GGA-PBEsol gives a neutral vacant magnesium site (Vac$_{Mg}$) (site 1 of 2) in trigonal Zn$_{4}$Mg$_{2}$SSe$_{5}$ [No. 156] (cell size N$_{atoms}$ = 48) a calculated widest gap in the density of states around E$_{F}$ of 1.447 eV and a calculated HOMO-LUMO gap of 0.000 eV. r²SCAN predicts that gallium replacing silver (Ga$_{Ag}$) (site 1 of 2) in orthorhombic silver tetrathioarsenate (Ag$_{3}$AsS$_{4}$) [No. 31] (1 in every 12 substituted) has a calculated widest gap in the density of states around E$_{F}$ of 0.860 eV and a calculated HOMO-LUMO gap of 0.860 eV. r²SCAN+rVV10 gives sulfur replacing chlorine (S$_{Cl}$) (2-fold site) in monoclinic TaOCl$_{2}$Br [No. 12] (1 in every 12 substituted) a calculated widest gap in the density of states around E$_{F}$ of 1.415 eV and a calculated HOMO-LUMO gap of 1.415 eV. HSE gives MnBi2Te4 [P-1] (remark: not the ground state) a calculated widest gap in the density of states around E$_{F}$ of 1.335 eV, a calculated HOMO-LUMO gap of 1.335 eV and a maximum local spin moment of 4.658 Bohr magnetons. As measured, MnBi2Te4 (R-3m) has a band gap of 0.17 eV (single crystal, 30 K, infrared interband onset) and an ordered moment of 4.04 μB (for Mn, 10 K, neutron powder diffraction). DD-r²SCANH gives a neutral vacant cadmium site (Vac$_{Cd}$) (next to 1 S and 3 Se) in monoclinic CdMgSSe [No. 6] (cell size N$_{atoms}$ = 32) a calculated widest gap in the density of states around E$_{F}$ of 2.853 eV and a calculated HOMO-LUMO gap of 2.853 eV. LAK gives monoclinic Cs$_{5}$H$_{4}$Br [No. 12] a calculated widest gap in the density of states around E$_{F}$ of 3.186 eV and a calculated HOMO-LUMO gap of 3.186 eV. DD-RSH-CAM predicts that monoclinic AuAgS [No. 11] has a calculated widest gap in the density of states around E$_{F}$ of 1.327 eV and a calculated HOMO-LUMO gap of 1.327 eV. HSE gives ZnTiF6 [P-31c] a calculated widest gap in the density of states around E$_{F}$ of 6.582 eV and a calculated HOMO-LUMO gap of 6.582 eV. HSE predicts that monoclinic BaH$_{2}$At [No. 8] has a calculated widest gap in the density of states around E$_{F}$ of 3.682 eV and a calculated HOMO-LUMO gap of 3.682 eV. r²SCAN predicts that tellurium replacing silicon (Te$_{Si}$) in orthorhombic Ca$_{3}$SiO [No. 74] (1 in every 6 substituted) has a calculated widest gap in the density of states around E$_{F}$ of 0.345 eV and a calculated HOMO-LUMO gap of 0.000 eV. In experiments on undoped Ca3SiO (Imma), the band gap is 0.87 eV (powder, diffuse reflectance). DFT-LDA gives a neutral In-on-Ga antisite (next to 1 In and 3 S) in In3GaSe2S2 [Pm] (32-atom cell) a calculated widest gap in the density of states around E$_{F}$ of 0.485 eV and a calculated HOMO-LUMO gap of 0.485 eV. HSE gives molybdenum replacing magnesium (Mo$_{Mg}$) in ringwoodite (dimagnesium silicate) (1 in every 16 substituted) a calculated widest gap in the density of states around E$_{F}$ of 3.267 eV, a calculated HOMO-LUMO gap of 2.954 eV, a total magnetization of the cell of 2 Bohr magnetons and a maximum local spin moment of 1.329 Bohr magnetons. When undoped Mg2SiO4 (forsterite, Pnma) is measured, the band gap is 8.8 eV. N12-SX gives antimony replacing niobium (Sb$_{Nb}$) (3-fold site) in hexagonal perovskite Nb$_{4}$Ba$_{5}$O$_{15}$ (1 in every 4 substituted) a calculated widest gap in the density of states around E$_{F}$ of 3.916 eV and a calculated HOMO-LUMO gap of 3.916 eV. In experiments on undoped Nb4Ba5O15 (P-3m1), the band gap is 3.91 eV (powder, diffuse reflectance onset). HSE gives monoclinic TiLu$_{2}$O$_{5}$ [No. 11] a calculated widest gap in the density of states around E$_{F}$ of 4.797 eV and a calculated HOMO-LUMO gap of 4.797 eV. r²SCAN gives hexagonal ZnRbP [No. 187] a calculated widest gap in the density of states around E$_{F}$ of 1.057 eV and a calculated HOMO-LUMO gap of 1.057 eV. DD-PBE0 gives InGa6N7 [R3] a calculated widest gap in the density of states around E$_{F}$ of 2.423 eV and a calculated HOMO-LUMO gap of 2.423 eV. GGA-PBEsol gives cubic barium lutetium tantalate (Ba$_{2}$LuTaO$_{6}$) [No. 225] a calculated widest gap in the density of states around E$_{F}$ of 3.385 eV and a calculated HOMO-LUMO gap of 3.385 eV. vdW-DF-cx gives Mg3Zn3S5Se [Cm] a calculated widest gap in the density of states around E$_{F}$ of 2.456 eV and a calculated HOMO-LUMO gap of 2.456 eV. HISS gives Ge substituting for Ga in Ga2SiS [I-42d] (1 in 20) (remark: doubtful) a calculated widest gap in the density of states around E$_{F}$ of 0.909 eV. HSE predicts that rhombohedral BaBiO3 [R-3] has a calculated widest gap in the density of states around E$_{F}$ of 1.015 eV and a calculated HOMO-LUMO gap of 1.015 eV. HSE gives rhombohedral Ni$_{2}$FeRhO$_{6}$ [No. 146] a calculated widest gap in the density of states around E$_{F}$ of 1.113 eV, a calculated HOMO-LUMO gap of 0.429 eV and a maximum local spin moment of 4.087 Bohr magnetons. HSE gives a neutral vacant lead site (Vac$_{Pb}$) (next to 1 S and 5 Se) in orthorhombic Pb$_{8}$SSe$_{6}$Te [No. 65] (cell size N$_{atoms}$ = 32) a calculated widest gap in the density of states around E$_{F}$ of 0.966 eV and a calculated HOMO-LUMO gap of 0.000 eV. HSE gives a neutral vacant sulfur site (Vac$_{S}$) (site 8 of 8) in monoclinic Zn$_{3}$Cd$_{4}$MgS$_{8}$ [No. 8] (cell size N$_{atoms}$ = 32) a calculated widest gap in the density of states around E$_{F}$ of 2.140 eV and a calculated HOMO-LUMO gap of 2.140 eV. r²SCAN-L predicts that trigonal Ga$_{5}$In$_{3}$Se$_{8}$ [No. 156] has a calculated widest gap in the density of states around E$_{F}$ of 0.844 eV and a calculated HOMO-LUMO gap of 0.844 eV.